First-principles data

At the DFT (r2SCAN) level, Pb3SiO8 in R-3 shows a density of 9.548 g cm⁻³, a mean nearest-neighbor separation of 1.937 angstrom, a length of lattice vector a of 7.155 angstrom, a c-axis lattice parameter of 9.152 angstrom and an average Pb-site bond length (6 nearest neighbors) of 2.199 angstrom.
At the DFT-PBEsol level, Zn4InGaO7 in P63/mmc (+3% strain along the [1-100] axis, no transverse cell relaxation) (remark: without LO-TO splitting) shows a maximum zone-center phonon frequency (no LO-TO splitting) of 595 cm⁻¹.
At the PET-MAD-S 1.6 (machine-learned potential) level, Mg2SiO4 in Cmc21 (at 10 GPa) shows a volume per atom of 8.3 A^3/atom. As measured, Mg2SiO4 (Pnma) at ambient pressure has a volume of 10.31 Å³/atom (77 K, diffraction).
According to DFT (r2SCAN), Pt6AuSb in Fm-3m has a volume per atom of 16.2 A^3/atom.